Calculated properties

PbGe9 (Cm, monoclinic) | GFN1-xTB (tight binding) | volume 25.7 Å³/atom
fluorite-type lutetium dihydride (Fm-3m, cubic), +1% equibiaxial strain in (111), other strain components zero | PBEsol | mean distance to the nearest neighbour 2.157 Å | shortest distance from Lu to its first shell of neighbours 2.157 Å | longest distance from Lu to its first shell of neighbours 2.165 Å
Sr2ScNbO6 (P4/mmm, tetragonal) | MACE-MPA-0 (machine-learned potential) | volume 13.8 Å³/atom
TiV3O8 (Cmmm, orthorhombic) | HSE03 | net moment 0.25 μB/atom
PbSi4C3Ge2 (I-4m2) | PBE | density of states within about 0.2 eV of the Fermi level 0.116 states/eV per atom
PtSSe (P3m1, trigonal), P3m1 chemical order, 20% hetero-pairs | LDA | density of states within about 0.4 eV of the Fermi level 0.216 states/eV per atom
PbBi6Te10 (R-3m, rhombohedral), biaxially strained by -2.25% in the (0001) plane | GFN1-xTB (tight binding) | energy relative to the unstrained cell 4.304 meV/atom | mean in-plane stress, positive in tension -1.013 GPa
NaH (Fm-3m), +1% biaxial strain in the (001) plane, other dimensions held | HSE06@PBE | calculated band gap 4.80 eV
Cd6Se5Te (Cm, monoclinic), +1.6% equibiaxial strain in (100), other strain components zero | PBEsol | mean electron mass 0.06 m_e
K4Ni3ZnF12 (Im-3m) | PBE+U | largest spin moment on one atom 1.840 μB
ordered Sc0.5In0.5N (P3m1, trigonal) | GW (G0W0@PBE) | calculated smallest direct gap 2.019 eV
PbMnI4 (R-3m, rhombohedral) | PBE+D3(BJ) | elastic constant C33 22.99 GPa | elastic constant C44 6.30 GPa | largest spin moment on one atom 4.472 μB | Poisson's ratio (Hill average) 0.280
CdO (Fm-3m) | LDA | shear modulus (Hill average) 51.39 GPa | Young's modulus (Hill average) 139.7 GPa | elastic constant C11 241.0 GPa | elastic constant C12 126.8 GPa | elastic constant C44 47.90 GPa | Poisson's ratio (Hill average) 0.359
YH2Cl (P6/mmm, hexagonal) | r²SCAN | calculated band gap 0.69 eV
Hf2AuAl3 (R-3m, rhombohedral), biaxially strained by +2.4% in the (11-20) plane | PBEsol | density of states within about 0.2 eV of the Fermi level 0.688 states/eV per atom
KAlNCl (R3m, rhombohedral) | vdW-DF-cx | calculated band gap 0.00 eV
ordered GaSe0.5S0.5 (P3m1, trigonal), P3m1 chemical order, 33% hetero-pairs | PBE+D4 | calculated band gap 1.11 eV
Ta3Nb3CN5 (Cm) | PBEsol | energy of formation -1.22 eV/atom
corundum-type titanium(III) oxide (R-3c, rhombohedral), +3% equibiaxial strain in (0001), other strain components zero | GFN1-xTB (tight binding) | density of states within about 0.2 eV of the Fermi level 1.978 states/eV per atom | energy relative to the unstrained cell 19.18 meV/atom | mean in-plane stress, positive in tension 9.566 GPa
Si2GeO6 (C222, orthorhombic), +3% equibiaxial strain in (100), other strain components zero | PBE | energy relative to the unstrained cell 19.63 meV/atom | mean in-plane stress, positive in tension 6.749 GPa
bismuth telluride (C2/c, monoclinic) | LDA (remark: doubtful: the gap is so narrow that the bands may be crossed or inverted) | calculated smallest direct gap 0.276 eV; vs experiment: Bi2Te3 (R-3m): smallest direct gap = 0.18 eV
germanium monosulfide, sheet | LDA | mean electron mass 0.40 m_e
zinc metastannate (R32, rhombohedral) | vdW-DF-cx | calculated smallest direct gap 1.371 eV; vs experiment: ZnSnO3 (R-3): optical gap = 3.7 eV (at an unstated temperature, by optical absorption)
lead selenide, sheet | PBEsol | hole mass (harmonic mean over directions) 0.115 m_e